First-principles data

Q: What does SG4 give for ScNi₄Zn (space group F4̄3m, cubic) (biaxial ε_∥ = +0.75%, (001) plane)?
A: The electronic DOS in a window of about ±0.2 eV centered on the Fermi energy is 0.656 states/eV per atom.

Task: estimate the PBEsol result for Fe₆InSb (space group P4/mmm, tetragonal) ((001)-plane biaxial strain: +3.6%, cell clamped out of plane).
Answer: electronic DOS in a window of about ±0.2 eV centered on the Fermi energy 0.778 states/eV per atom, spin polarisation of the electronic states near the Fermi level -20.61 %, largest local spin magnetic moment μ_spin 2.528 μ_B, MAE (positive for easy axis) -0.012 meV atom⁻¹, K_u -0.135 MJ/m³ and orbital magnetic moment μ_L of the most magnetic species 0.072 μ_B

Task: estimate the MS-B86bl result for Au₂InBi₂ (space group P6₃/mmc, hexagonal) (at 4 GPa).
Answer: electronic DOS in a window of about ±0.2 eV centered on the Fermi energy 0.318 states/eV per atom

Task: estimate the PBEsol result for CoCuAl₂ (space group Imm2, orthorhombic).
Answer: electronic DOS in a window of about ±0.2 eV centered on the Fermi energy 0.447 states/eV per atom and average Fermi velocity 4.357 10⁵ m/s

Task: estimate the r²SCAN result for PdAuIn (space group Imma, orthorhombic) (at the lattice parameters of NiAuIn) (remark: doubtful).
Answer: electronic DOS in a window of about ±0.2 eV centered on the Fermi energy 0.315 states/eV per atom

Q: What does PBEsol give for Ni₂In₃ (space group P3̄m1, trigonal) (under uniaxial strain of -0.75% in the [112̄0] direction)?
A: The electronic DOS in a window of about ±0.2 eV centered on the Fermi energy is 0.332 states/eV per atom, the strain energy per atom is 0.346 meV atom⁻¹ and the axial stress under uniaxial loading (tensile positive) is -0.907 GPa.

Task: estimate the r²SCAN result for ScTaC2 (space group Pmmn).
Answer: electronic DOS in a window of about ±0.2 eV centered on the Fermi energy 0.115 states/eV per atom

Q: What does LAK give for BaMgAgGa (space group R3m) (+3.6% uniaxial strain along [0001])?
A: The electronic DOS in a window of about ±0.2 eV centered on the Fermi energy is 0.610 states/eV per atom and the average Fermi velocity is 3.947 10⁵ m/s.

Q: What does PBEsol give for TaNb₆ (space group I4/mmm, tetragonal) (biaxial ε_∥ = +0.8%, (001) plane)?
A: The electronic DOS in a window of about ±0.2 eV centered on the Fermi energy is 1.514 states/eV per atom, the strain energy per atom is 1.519 meV atom⁻¹ and the half-trace of the in-plane stress tensor (compression negative) is 1.569 GPa.

Task: estimate the HSE06 result for cubic potassium hexabromoiridate(IV).
Answer: electronic DOS in a window of about ±0.2 eV centered on the Fermi energy 0.824 states/eV per atom

Task: estimate the r2SCAN+SOC result for Hf₂In₂C (space group R3̄m, rhombohedral) ((0001)-plane biaxial strain: +3%, cell clamped out of plane).
Answer: electronic DOS in a window of about ±0.2 eV centered on the Fermi energy 0.332 states/eV per atom

Task: estimate the OFR2 result for MnB4 (space group Immm) (+1% biaxial strain in the (001) plane).
Answer: electronic DOS in a window of about ±0.2 eV centered on the Fermi energy 0.120 states/eV per atom, spin polarisation of the electronic states near the Fermi level -21.65 % and largest local spin magnetic moment μ_spin 0.628 μ_B

Task: estimate the rev-vdW-DF2 result for Sc4ZrCd5 (space group P4/mmm).
Answer: electronic DOS in a window of about ±0.2 eV centered on the Fermi energy 1.100 states/eV per atom

Q: What does HSE12s give for HfNbPtS₆ (space group P3m1, trigonal) (biaxial ε_∥ = -4.5%, (0001) plane)?
A: The electronic DOS in a window of about ±0.2 eV centered on the Fermi energy is 0.186 states/eV per atom.

Task: estimate the LDA result for BaVBr₆ (space group R3̄, rhombohedral).
Answer: electronic DOS in a window of about ±0.2 eV centered on the Fermi energy 0.681 states/eV per atom, spin polarisation of the electronic states near the Fermi level 100 % and largest local spin magnetic moment μ_spin 1.181 μ_B

Q: What does TM give for Nb₄InGaC₂ (space group P6̄m2, hexagonal) (biaxial ε_∥ = -1.6%, (0001) plane)?
A: The electronic DOS in a window of about ±0.2 eV centered on the Fermi energy is 0.431 states/eV per atom.

Q: What does AM05 give for Nb₇Ru (space group Im3̄m, cubic)?
A: The electronic DOS in a window of about ±0.2 eV centered on the Fermi energy is 1.131 states/eV per atom.

Task: estimate the vdW-DF-C09 result for PtNi₃SiGe (space group P6̄m2, hexagonal).
Answer: electronic DOS in a window of about ±0.2 eV centered on the Fermi energy 0.601 states/eV per atom

Q: What does OFR2 give for BaTaO₂ (space group C2/m, monoclinic)?
A: The electronic DOS in a window of about ±0.2 eV centered on the Fermi energy is 0.704 states/eV per atom and the average Fermi velocity is 3.335 10⁵ m/s.

Q: What does EV93 give for Hf₂NbS₃Te₃ (space group P3m1, trigonal) (biaxial ε_∥ = -2%, (0001) plane)?
A: The electronic DOS in a window of about ±0.2 eV centered on the Fermi energy is 0.497 states/eV per atom.

Q: What does r2SCAN+rVV10 give for Ti₅Mo₄Al (space group P4/mmm, tetragonal)?
A: The electronic DOS in a window of about ±0.2 eV centered on the Fermi energy is 1.272 states/eV per atom.

Task: estimate the PBEsol result for FeCo3 (space group P63/mmc).
Answer: electronic DOS in a window of about ±0.2 eV centered on the Fermi energy 1.177 states/eV per atom, spin polarisation of the electronic states near the Fermi level -52.15 %, G_H 78.62 GPa, polycrystalline Young's modulus (Hill) 211.3 GPa, c11 345.7 GPa and c12 220.4 GPa

Task: estimate the r²SCAN result for FeCo₃Ni₃ (space group I4mm, tetragonal).
Answer: electronic DOS in a window of about ±0.2 eV centered on the Fermi energy 0.740 states/eV per atom, spin polarisation of the electronic states near the Fermi level -64.99 % and largest local spin magnetic moment μ_spin 2.927 μ_B

Task: estimate the r²SCAN result for La₂RhPt₃Si₄ (space group P4̄m2, tetragonal) (remark: doubtful).
Answer: electronic DOS in a window of about ±0.2 eV centered on the Fermi energy 0.514 states/eV per atom

Q: What does PBEsol give for tetrataenite (NiFe) (uniaxial ε_[110] = +2.25%, ε_⊥ = 0)?
A: The electronic DOS in a window of about ±0.2 eV centered on the Fermi energy is 0.649 states/eV per atom, the average Fermi velocity is 4.585 10⁵ m/s, the spin polarisation of the electronic states near the Fermi level is -36.46 %, the largest local spin magnetic moment μ_spin is 2.590 μ_B, the strain energy per atom is 4.589 meV atom⁻¹ and the axial stress under uniaxial loading (tensile positive) is 5.949 GPa.
When unstrained NiFe (alloy, Fm-3m) is measured, the ordered moment is 2.6 μB (for Fe, neutron diffuse scattering).

Task: estimate the r²SCAN result for NbPtGa (space group P6̄2m, hexagonal).
Answer: electronic DOS in a window of about ±0.2 eV centered on the Fermi energy 0.631 states/eV per atom

Task: estimate the vdW-DF2 result for Nb₃Te₂ (space group I4/mmm, tetragonal) (under uniaxial strain of -1.5% in the [110] direction).
Answer: electronic DOS in a window of about ±0.2 eV centered on the Fermi energy 0.477 states/eV per atom

Task: estimate the WC result for RhAgF₆ (space group R3̄, rhombohedral).
Answer: electronic DOS in a window of about ±0.2 eV centered on the Fermi energy 0.710 states/eV per atom, spin polarisation of the electronic states near the Fermi level -72.11 % and largest local spin magnetic moment μ_spin 0.864 μ_B

Task: estimate the PBEsol result for Pt3Al (space group Pm-3m) (+1.6% biaxial strain in the (110) plane, other dimensions held).
Answer: electronic DOS in a window of about ±0.2 eV centered on the Fermi energy 0.692 states/eV per atom, average Fermi velocity 3.770 10⁵ m/s, strain energy per atom 12.98 meV atom⁻¹ and half-trace of the in-plane stress tensor (compression negative) 8.507 GPa

Q: What does BEEF-vdW give for GeSn₈C (space group R3m, rhombohedral)?
A: The electronic DOS in a window of about ±0.2 eV centered on the Fermi energy is 0.220 states/eV per atom.

Task: estimate the BLYP result for B2 HfRu (space group Pm-3m).
Answer: electronic DOS in a window of about ±0.2 eV centered on the Fermi energy 0.277 states/eV per atom and average Fermi velocity 6.081 10⁵ m/s

Task: estimate the LDA result for Fe₃B₂ (space group P4/mbm, tetragonal) (at 6 GPa).
Answer: electronic DOS in a window of about ±0.2 eV centered on the Fermi energy 0.866 states/eV per atom, spin polarisation of the electronic states near the Fermi level -26.65 % and largest local spin magnetic moment μ_spin 1.667 μ_B